Computed values

We ran DFT (PBEsol) on neutral interstitial Xe (Xeᵢ) in LiCa₂NSe in No. 123 (supercell size: 40 atoms) and found that its largest host-atom relaxation distance is 1.850 Å.
When In₃Al₂PSb₄ in No. 160 is calculated with HSE06 hybrid DFT (remark: doubtful: it includes the strain energy of another functional's geometry), the ΔE_f is -0.3 eV atom⁻¹.
We ran r2SCAN meta-GGA on Sn substituting for Ti in NiAs-type TiSe in P63/mmc (1 in 18) and found that its density of states within about 0.4 eV of the Fermi energy is 0.724 states/eV per atom.
When a neutral Ga vacancy (next to 2 As and 2 Sb) in Ga6PAs2Sb3 in Cm (36-atom cell, from the pure elements) is calculated with DFT (PBEsol) (remark: doubtful), the formation energy E_f is 2.1 eV.
We ran r2SCAN+D3(BJ)+SOC on the ZrTiNbN₃ (010) surface in No. 15 (14.0 Å slab) and found that its WF is 2.8 eV.
When a neutral Co-on-Cu antisite (site 4 of 5) in Co2NiCu5 in Pmm2 (32-atom cell) is calculated with mTASK, the density of states within about 0.4 eV of the Fermi energy is 0.546 states/eV per atom, the spin polarization near the Fermi level is -52.43 %, the M_tot per cell is 18.64 μB and the highest spin magnetic moment among all atomic sites is 2.159 μB.
We ran HSE06 hybrid DFT on the (001) surface of RbAuBr4 in P21/c (13.1 Å film) and found that its average nearest-neighbor distance is 2.639 Å, its slab thickness between the outermost nuclei is 12.21 Å and its minimum distance between any two atoms is 2.434 Å.
We ran HSE06 hybrid DFT on a (001) film of Ba2LaO3 (about 12 Å thick (on the ordered crystal's own axes), with Sr for the outermost Ba) and found that its density of states within about 0.2 eV of the Fermi energy is 0.273 states/eV per atom.
When the Nb₂CuZn₃ (10-10) surface in No. 194 (8.7 Å slab) is calculated with r2SCAN meta-GGA, the average nearest-neighbor distance is 2.529 Å, the slab thickness between the outermost nuclei is 7.488 Å and the minimum distance between any two atoms is 2.436 Å.
When PdCoNiSn₄ in No. 1 is calculated with HSE06 hybrid DFT, the volume is 18 Å^3/atom.
We ran r2SCAN meta-GGA on a (10-10) thin film of VAl₅ (film thickness ca. 13 Å, Miller–Bravais indices {11-20} in the hexagonal parent, Ga substitution at the outermost Al positions) (remark: doubtful) and found that its density of states within about 0.2 eV of the Fermi energy is 0.389 states/eV per atom, its spin polarization near the Fermi level is -4.61 % and its highest spin magnetic moment among all atomic sites is 2.529 μB.
We ran DFT (PBEsol) on the Mg₃TiRh₄ (10-10) surface in No. 166 (5.0 Å slab) and found that its E_surf is 2.1 J/m^2.
When neutral Ga on the Te site (Ga_Te) in MgGaAlSe₃Te in No. 1 (relative to the pure elements, supercell of 35 atoms) is calculated with r2SCAN meta-GGA, the formation energy E_f is 2.7 eV.
When Ti₂BN in No. 63 is calculated with HSE12s, the density of states within about 0.2 eV of the Fermi energy is 0.263 states/eV per atom.
When a F-for-O substitution (F_O) (next to 1 Ru) in 6H-perovskite Ba₃CaRu₂O₉ (on 1 of 18 sublattice sites) is calculated with WC (remark: not the ground state), the M_tot per cell is 7 μB and the highest spin magnetic moment among all atomic sites is 1.115 μB.
We ran DFT (PBEsol) on a Sb-for-Se substitution (Sb_Se) (next to 1 Mg and 3 Zn) in Mg₂Zn₂Se₃Te in No. 8 (on 1 of 12 sublattice sites) (remark: doubtful: it relaxed to a cell whose proportions differ from the given one's by over 8%) and found that its theoretical maximum bandgap in the neighbourhood of the Fermi energy is 1.144 eV and its theoretical HOMO-LUMO energy gap ΔE_HL is 0.061 eV.
We ran r2SCAN meta-GGA on the V₃Fe₂ (110) surface in No. 123 (8.1 Å slab) (remark: doubtful) and found that its net magnetization is 0.2 μB/atom.
We ran DFT-LDA on AlGaGe2Se2 in P2/m and found that its bulk modulus K is 38 GPa.
When a neutral vacancy on the Hf sublattice (V_Hf) (next to 3 S and 3 Se) in a sheet of Hf₂S₃Se (supercell size: 36 atoms) is calculated with HSEsol (remark: doubtful), the IP is 6.8 eV.
We ran HISS on the Rb₃CrH₆ (110) surface in No. 225 (12.3 Å slab) and found that its E_vac − E_CBM is 1.3 eV.
Measurements on AgCNS (C2/c) find a band gap of 3.4 eV (powder, nanostructure, diffuse reflectance). We ran GAM on Te substituting for Ag in orthorhombic AgCNS in Pnnm (1 in 8) and found that its theoretical maximum bandgap in the neighbourhood of the Fermi energy is 1.985 eV and its theoretical HOMO-LUMO energy gap ΔE_HL is 0.153 eV.
When V12AlGaN2 in R-3 is calculated with r2SCAN meta-GGA, the density of states within about 0.4 eV of the Fermi energy is 0.852 states/eV per atom and the formation energy referenced to the R-3 phases of V₆GaN and V₆AlN is -1.828 meV atom⁻¹.
When a Co-for-Ni substitution (Co_Ni) in Ba₃CaNi in No. 166 (on 1 of 7 sublattice sites) is calculated with PET-OMat-S (machine-learned potential), the substitution energy E_sub is 1.0 eV.
When an As-for-N substitution (As_N) (site 2 of 4) in NbW₄CN₄ in No. 156 (on 1 of 16 sublattice sites) is calculated with r2SCAN meta-GGA, the a is 2.921 Å, the c-axis length is 14.60 Å, the average of the 6 shortest interatomic distances from the doping site is 2.428 Å and the per-atom volume change ΔV/V_0 is 3.901 %.